First-principles data

Calculations on VP (vanadium phosphide) (space group P6̄m2) with r²SCAN+rVV10 yield a magnetic moment per atom of 0.00 Bohr magnetons per atom.
With r2SCAN, we obtain for HfNbCu2 (space group Pm) a volume of 15.7 Å³ per atom.
Calculations on Ba₂LuO₅ (barium lutetium oxide) (space group P1̄) with r2SCAN (remark: the magnetic order is undecided) yield a magnetic moment per atom of 0.06 Bohr magnetons per atom.
With r2SCAN, we obtain for InGe3N5 (space group Cc) a crystal density of 5.71 g/cm3, a formation energy with respect to competing phases of 105 meV per atom and a cohesive energy of 4.26 eV atom⁻¹.
With r²SCAN+rVV10, we obtain for BiAl₂O₅ (bismuth aluminum oxide) (space group Pnnm) an E_form of -2.49 eV atom⁻¹.
Calculations on Zn₃MoO₆ (zinc molybdenum oxide) (space group P31m) with r2SCAN yield an E_form of -1.66 eV atom⁻¹.
Calculations on GeVO₄ (space group Cmmm) (double counting: following, bands: r2scan, kelvin: 600) with r²SCAN+DMFT at 600 K yield a magnetic-ion contribution to the states at the poorer edge of that gap of 84 %.
With r²SCAN+rVV10, we obtain for YMo4N5 (space group P4/mmm) a crystal density of 7.72 g/cm3, a formation energy with respect to competing phases of 23 meV per atom, a cohesive energy of 6.13 eV atom⁻¹ and a N(EF) of 0.27 per eV per atom.
Calculations on MoCoPd3P5 (space group P2) with r²SCAN+rVV10 yield a volume of 14.9 Å³ per atom.
With r2SCAN, we obtain for Li₄W₂Mn₃H₁₈ (lithium tungsten manganese hydride) (space group Imm2) a magnetic moment per atom of 0.00 Bohr magnetons per atom.
With r²SCAN+DMFT at 600 K with a fixed double counting, we obtain for Rh₃V₂O₁₀ (rhodium vanadium oxide) (space group P4₂/mnm) (double counting: fixed, bands: r2scan, kelvin: 600) a proportion of states on the magnetic ions at the poorer edge of the DMFT band gap, defined as 0 if the gap is absent or set by a broad band of 0.00 %.
Calculations on AuSiNS (space group P2₁) with r²SCAN+rVV10 yield a crystal density of 7.33 g/cm3, a formation energy with respect to competing phases of 172 meV per atom and a cohesive energy of 4.70 eV atom⁻¹.
With r2SCAN, we obtain for LaMo3N5 (space group Pma2) an E_form of -0.91 eV atom⁻¹.
Calculations on MnCoGe (manganese cobalt germanide) (space group P6₃mc) with r2SCAN (remark: the magnetic order is undecided) yield a maximum local magnetic moment of 3.54 Bohr magnetons, a magnetization of 0.00 T, a modulus of the electron spin polarization P(EF) of 0.00 % and a ferromagnetic stabilization energy relative to the lowest competing magnetic order of -1.3 meV per magnetic atom. Experimentally, MnCoGe (TiNiSi type, Pnma) has a saturation moment per atom of 1.38 μB. Experimentally, MnCoGe (hexagonal Ni2In-type, P63/mmc) has an ordered moment of 2.4 μB (for Mn, NMR).
With r²SCAN+rVV10, we obtain for PdIr₂S₄ (palladium iridium sulfide) (space group P2₁/c) a magnetic moment per atom of 0.00 Bohr magnetons per atom.
Calculations on the Co-Ru compound Co₂Ru₅ (space group Cmc2₁) with r2SCAN yield a volume of 12.8 Å³ per atom.
Calculations on NaCoTaO₄ (sodium cobalt tantalum oxide) (space group P3) with r²SCAN+U yield a volume of 11.9 Å³ per atom.
Calculations on ZrNbO₄ (zirconium niobium oxide) (space group P4̄2₁m) with r2SCAN yield a volume of 12.3 Å³ per atom.
Calculations on α-WB with r2SCAN yield a crystal density of 15.63 g/cm3, a cohesive energy of 7.46 eV atom⁻¹ and a N(EF) of 0.28 per eV per atom. Measurements on WB (I41/amd) find a density of 16 g/cm³ (δ, tetragonal) and a cohesive energy of 7.73 eV per atom (tetragonal, atomization energy from thermochemical data at 298 K).
Calculations on the (101̄0) surface plane of Sc-Pt-Zn compound Sc₃PtZn₂ (space group P3̄m1) with r2SCAN yield an E_vac − EF of 3.73 eV.
With r2SCAN, we obtain for SnSi3 (space group P1) an E_form of 0.05 eV atom⁻¹.
With HSE06, we obtain for NiFe₂O₄ (nickel iron oxide) (space group I2₁2₁2₁) a theoretical band gap of 3.02 eV.
Calculations on B1 BeO with r2SCAN yield an ε_elec from r2SCAN of 3.46. Experimentally, BeO (wurtzite, P63mc) has an electronic permittivity of 2.95.
Calculations on the Sr-Cu-In compound SrCuIn₅ (space group Cmcm) (NM calculation) with r2SCAN yield a theoretical band gap of 0.00 eV.